Calculated properties

formula	symmetry	case	theory	remark	result	lab value
CsNa2Bi	P-3m1	-	r²SCAN+SOC	doubtful: it includes the strain energy of another functional's geometry	formation energy -0.50 eV atom⁻¹	-
TlSe-type InGaSe2	I4/mcm	(100) face, 4.0 Å film	r2SCAN meta-GGA	-	ionization energy 5.56 eV	-
SrRh2Zn	R-3m	(11-20) surface, 10.9 Å film	GAM	-	E_vac − EF 3.66 eV	-
Sr2RhZn	R3m	-	DFT (PBEsol)	without LO-TO splitting	highest phonon wavenumber at q = 0 (without LO–TO splitting) 218 cm^-1	-
Hf2CoNi6	C2/m	(001) face, 11.9 Å film	DFT (PBEsol)	-	average DOS within approximately ±0.2 eV of the Fermi level 1.115 states/eV per atom; spin polarization ratio near the Fermi energy -23.31 %; highest spin magnetic moment among all atomic sites 0.719 Bohr magnetons	-
Ti6PdSb	Pm-3	-	r²SCAN-L	-	average DOS within approximately ±0.4 eV of the Fermi level 1.163 states/eV per atom	-
α-MoO3	-	substitutional germanium impurity at the molybdenum site, 25% Ge	HSE06 hybrid DFT	doubtful	computed maximum bandgap in the neighbourhood of the Fermi energy 1.203 eV	undoped MoO3 (orthorhombic alpha-MoO3, Pnma): band gap = 3.2 eV
Ca2Pt7CuP3	I-4m2	-	OFR2	-	average DOS within approximately ±0.4 eV of the Fermi level 0.441 states/eV per atom	-
SrAg5	F-43m	neutral silver vacancy (6-fold site), 24-atom cell, Ag-rich	DFT (PBEsol)	-	defect formation enthalpy ΔHf 0.66 eV	-
CsNaTlBi	R3m	neutral sodium self-interstitial, 32-atom cell, from the pure elements	r2SCAN meta-GGA	-	defect formation enthalpy ΔHf 0.47 eV	-
ZrTaW14	Cmmm	neutral tungsten vacancy (site 2 of 6), 32-atom cell, from the pure elements	r²SCAN+SOC	doubtful: it includes the strain energy of another functional's geometry	defect formation enthalpy ΔHf 4.25 eV	-
Ti2GaC MAX phase	P63/mmc	B substituting for C, 1 in 8	HSE06 hybrid DFT	-	average DOS within approximately ±0.4 eV of the Fermi level 0.286 states/eV per atom	-
HfZrTiTe3Se3	Cm	-	r²SCAN+rVV10	-	average DOS within approximately ±0.4 eV of the Fermi level 0.277 states/eV per atom	-
Hf3Si2	P4/mbm	substitutional bismuth impurity at the silicon site, 1 in 12	DFT-LDA	-	average DOS within approximately ±0.4 eV of the Fermi level 0.654 states/eV per atom	-
Ga2AlN2P	Imm2	neutral aluminum vacancy, 30-atom cell	HSE06 hybrid DFT	-	computed maximum bandgap in the neighbourhood of the Fermi energy 1.139 eV; computed energy of the lowest unoccupied state relative to the highest occupied state 1.139 eV; net spin magnetic moment per cell 1 Bohr magnetons; highest spin magnetic moment among all atomic sites 0.292 Bohr magnetons	-
CaAg2GeF8	Cmmm	-	HISS	-	computed E_gap 4.77 eV	-
Hf3C2	R-3m	(11-20) face, 9.8 Å film	HISS	-	E_vac − EF 3.29 eV	-
Gd2Ti2O7 pyrochlore	-	substitutional phosphorus impurity at the oxygen site (next to 4 Gd), 1 in 28	r2SCAN meta-GGA	-	net spin magnetic moment per cell 57 Bohr magnetons; highest spin magnetic moment among all atomic sites 6.928 Bohr magnetons	-
Mg2Zn3S4Se	Imm2	-	DFT (PBEsol)	-	θD^el 318.2 K	-
La2CuSi2	C2/m	substitutional tin impurity at the silicon site (3-fold site), 1 in 12	r²SCAN+SOC	-	average DOS within approximately ±0.4 eV of the Fermi level 0.579 states/eV per atom	-
Ba2RhAgN	P4/mmm	Mn substituting for Ag, 1 in 6	HSE06 hybrid DFT	-	substitutional energy 1.51 eV	-
LiAg3I4	I-42m	neutral lithium self-interstitial, 32-atom cell	HSE06 hybrid DFT	-	computed maximum bandgap in the neighbourhood of the Fermi energy 2.927 eV; computed energy of the lowest unoccupied state relative to the highest occupied state 0.000 eV	-
BaLaS2F	P4/nmm	(100) surface, 8.3 Å film	PBEsol+D3(BJ)	-	ionization energy 4.88 eV	-
Rh2Sb	Pnma	(100) face, 11.4 Å film	N12	-	E_vac − EF 4.10 eV	-